First-principles data

formula & space group & case & functional & remark & result & experiment \\
\hline
ordered AlP$_{0.75}$As$_{0.25}$ & I-42m & (001) plane strained biaxially by +1%, remaining dimensions unchanged & LDA & - & hole effective mass (harmonic mean over directions) 0.343 mₑ; energy relative to the unstrained structure 2.407 meV per atom; mean in-plane normal stress in the tension-positive convention 1.839 GPa & - \\
Hf2 In2 O7 & C2/m & +2.25% shear, axes [010] and [100] & PET-OMat-S (machine-learned potential) & - & energy relative to the unstrained structure 0.830 meV per atom; τ 0.774 GPa & - \\
Ag1 In1 S2 & Fdd2 & - & SevenNet-l3i5 (machine-learned potential) & - & atomic volume 25.3 Å^3/atom & Ag1 In1 S2 (R-3m): volume 19.76 Å³/atom (diffraction) \\
ordered Sn$_{0.2}$Si$_{0.8}$C & I-4m2 & (100) plane strained biaxially by +3%, remaining dimensions unchanged & PBEsol & doubtful & hole effective mass (harmonic mean over directions) 0.510 mₑ & - \\
Cu1 F8 Ir1 & Imm2 & uniaxial strain ε = -1.5% along [100] & PET-OMat-S+D3(BJ) (machine-learned potential) & - & energy relative to the unstrained structure 0.988 meV per atom; stress along the uniaxial loading direction (positive for tension) -1.592 GPa & - \\
ordered Cd$_{0.5}$Zn$_{0.5}$Te & R3m & -1% equibiaxial strain in (0001) & bond-order (force field) & - & atomic volume 30.3 Å^3/atom & - \\
Fe1 Mn1 Ni1 Pt1 & Pmmm & - & PBEsol & - & magnetic moment 0.00 Bohr magnetons per atom & - \\
L12 Fe$_{3}$Ga & Pm-3m & - & SevenNet-l3i5 (machine-learned potential) & - & atomic volume 12.2 Å^3/atom & volume 12.45 Å³/atom (diffraction) \\
Al1 Ni6 Sn2 & P-62m & - & MACE-MPA-0 (machine-learned potential) & - & enthalpy of formation -0.19 eV per atom & - \\
Co2 Ge1 Ni2 Si3 & Pm & +2.4% equibiaxial strain in (001) & PET-OMat-S (machine-learned potential) & - & energy relative to the unstrained structure 11.14 meV per atom; mean in-plane normal stress in the tension-positive convention 5.828 GPa & - \\
Al1 Cl1 O1 & Pmmn & uniaxial strain ε = -2% along [100] & PBE+D3 & - & energy relative to the unstrained structure 3.501 meV per atom; stress along the uniaxial loading direction (positive for tension) -3.785 GPa & - \\
HfTiO4 & P-421m & -0.5% uniaxial strain along [100] & r²SCAN & - & hole effective mass (harmonic mean over directions) 2.329 mₑ & - \\
In1 Ni2 O6 Sb1 & R3 & +1% equibiaxial strain in (0001) & PBE & - & magnetic moment 0.00 Bohr magnetons per atom & - \\
Cu4 Na2 S3 & C2/m & - & r²SCAN & - & smallest first-neighbour distance of copper 2.251 Å; distance from Cu to its farthest first-shell neighbor 2.789 Å & - \\
Ba1 O1 Se1 Sr1 & P4/mmm & P = 2 GPa & vdW-DF-C09 & - & atomic volume 25.8 Å^3/atom & - \\
Ca7 La1 & P-6m2 & -1% equibiaxial strain in (0001) & r²SCAN & - & density of electronic states g(E) within roughly 0.2 eV on either side of the Fermi level 1.415 states/eV per atom; energy relative to the unstrained structure 1.424 meV per atom; mean in-plane normal stress in the tension-positive convention -0.481 GPa & - \\